Computed values

Be₂Cd₃S₄Te (space group No. 119)
functional: r2SCAN+D3(BJ)
theoretical band gap: 0.9 eV

half-Heusler LiZnAs (space group No. 216)
functional: hybrid DFT (HSE06)
theoretical band gap: 1.4 eV
experimental value: band gap = 1.51 eV (300 K, optical absorption edge)

SbSeI (space group Pnma)
functional: hybrid DFT (HSE06)
theoretical band gap: 1.9 eV
experimental value: optical gap = 1.66 eV (single crystal, 300 K, optical transmission)

(010)-oriented Si₂GeN₄ surface (space group No. 11), 5.9 Å film
functional: DFT-PBEsol
theoretical band gap: 1.7 eV

(001)-oriented FeB-type YNi surface, 10.8 Å film
functional: DFT (r2SCAN)
theoretical band gap: 0.0 eV

GeBi₂Se₄ (space group No. 160), 2D slab, 2 layers
functional: LAK
theoretical band gap: 0.0 eV

(001)-oriented B1 PbTe surface, 6.4 Å film
functional: hybrid DFT (HSE06)
remark: doubtful: the k-points may have missed a band edge, or a crossing of bands
theoretical band gap: 1.7 eV
experimental value: bulk PbTe (Fm-3m): band gap = 0.31 eV (direct)

Sn₄PbS₃Te₂ (space group No. 160)
functional: PW91
remark: doubtful: the gap is so narrow that the bands may be crossed or inverted
theoretical band gap: 0.1 eV

Nb₂S₅ (niobium sulfide) (space group No. 5)
functional: DFT-PBE
theoretical band gap: 0.6 eV

ZrS₂ (zirconium sulfide) (space group No. 29)
functional: DFT-PBE
theoretical band gap: 0.9 eV
experimental value: ZrS2 (phase not stated): band gap = 1.68 eV (indirect)

beta-H₂CdO₂, 2D slab, 3 layers
functional: HSE06@PBE
theoretical band gap: 3.4 eV
experimental value: H2CdO2 (P-3m1): band gap = 4.45 eV (nanostructure, 40 nm, optical absorption)

Ca₂Be₄AsP₃ (space group No. 8)
functional: HSE06@PBE
theoretical band gap: 1.4 eV